2H-GaCuO₂
functional: GGA-PBEsol
calculated band gap: 0.95 eV
experimental value: GaCuO2 (phase not stated): optical gap = 3.6 eV (direct absorption edge, at F and L points)

Ga₃SbAs₂ [I4̄m2, No. 119]
functional: DFT-LDA
remark: doubtful: the gap is so narrow that the bands may be crossed or inverted
calculated band gap: 0.09 eV

KMgP [P4/nmm, No. 129]
functional: MS2
calculated band gap: 2.36 eV

Ti₂Pt₂GeSi [P4̄m2, No. 115]
functional: HSE12s
calculated band gap: 1.57 eV

Ti₄NbCo [P4/mmm, No. 123], applied [001]–[100] shear of +6.75%
functional: HSEsol
calculated band gap: 0.00 eV

ordered AlP₀.₈As₀.₂ [Imm2, No. 44], 4 GPa
functional: r²SCAN
calculated band gap: 1.67 eV

BaAgAuF₆ [C2, No. 5], applied [001]–[010] shear of +6.75%
functional: HSE
remark: doubtful: the k-points may have missed a band edge, or a crossing of bands
calculated band gap: 2.67 eV

half-Heusler HfPtGe
functional: DD-PBE0
calculated band gap: 1.41 eV

In₅AlAs₆ [P3m1, No. 156], [11̄00] axis strained uniaxially by -1.5%
functional: HSE
calculated band gap: 0.64 eV

InAl4Sb2P3 [Cm]
functional: DSH
calculated band gap: 1.66 eV

CClF₃ [Cmc2₁, No. 36], 4 GPa
functional: r2SCAN+D3(BJ)-ATM
calculated band gap: 7.21 eV

Mo₂IrRh [Pmm2, No. 25]
functional: vdW-DF2
calculated band gap: 0.00 eV

SiC [P6̄m2, No. 187]
functional: evGW0@r2SCAN
calculated band gap: 2.66 eV
experimental value: SiC (hexagonal, c = 1.5117 nm, P63mc): band gap = 2.86 eV (300 K)

Föppl-structure LiO, +1.6% biaxial (101̄0) strain at constant perpendicular cell length
functional: DD-PBE0
calculated band gap: 5.76 eV
experimental value: unstrained LiO (P63/mmc): optical gap = 3.0 eV (powder, 295 K, UV/Vis diffuse reflectance)

Cu3Au-type Ni₃In, [001] axis strained uniaxially by -1.2%
functional: r2SCAN+rVV10
calculated band gap: 0.00 eV
experimental value: unstrained Ni3In (P63/mmc): band gap = 0 eV (a metal, no gap)

zinc-blende ZnSe [F-43m], +2% biaxial strain in the (110) plane
functional: revPBE0
calculated band gap: 2.92 eV
experimental value: unstrained ZnSe (zincblende, F-43m): band gap = 2.7 eV (298 K)

CsAlSi [P6̄m2, No. 187]
functional: SOGGA11-X
calculated band gap: 1.92 eV

rock-salt ZnO [Fm3̄m, No. 225]
functional: HSE06+D3(BJ)
calculated band gap: 2.87 eV
experimental value: ZnO (wurtzite, P63mc): band gap = 3.37 eV

Al₆AsP₃Sb₂ [P1, No. 1]
functional: PBEsol+D3
calculated band gap: 0.73 eV

Ca₂CdBi₂ [Cmc2₁, No. 36], using the Sr₂CdBi₂ cell parameters
functional: HSE12s
calculated band gap: 0.35 eV

AuAsS₂ [Cm, No. 8]
functional: HSE06+D3(BJ)
calculated band gap: 0.49 eV

hexagonal-diamond Ge, (112̄0) plane strained biaxially by +2.4%
functional: optB88-vdW
calculated band gap: 0.00 eV

Cs₂NaInCl₄ [P2/m, No. 10]
functional: GGA-PBEsol
calculated band gap: 2.76 eV

B₂NP [Pmc2₁, No. 26], (001) plane strained biaxially by +3.6%
functional: rSCAN
calculated band gap: 1.11 eV

Zn₂SnGeAs₄ [I4̄, No. 82]
functional: r2SCANh+SOC
calculated band gap: 0.83 eV

L12 FePd₃
functional: rev-vdW-DF2
calculated band gap: 0.00 eV
experimental value: band gap = 0 eV (a metal, no gap)

rhombohedral graphite (C) [R-3m]
functional: r2SCAN+rVV10
calculated band gap: 0.00 eV
experimental value: C (diamond, Fd-3m): band gap = 5.45 eV (298 K)

WNb [Fd-3m], on the lattice of TaNb
functional: r²SCAN
calculated band gap: 0.00 eV

ordered Hf₀.₇₅Zr₀.₂₅ [Pm3̄m, No. 221]
functional: r²SCAN
calculated band gap: 0.00 eV

Li₂Ga₂S₃Se [C2, No. 5]
functional: HSE
calculated band gap: 3.89 eV

SrCaNH [R3m, No. 160]
functional: DSH
calculated band gap: 3.50 eV

NaLaHfSnO₆ [R3, No. 146]
functional: DD-r2SCANH
calculated band gap: 7.17 eV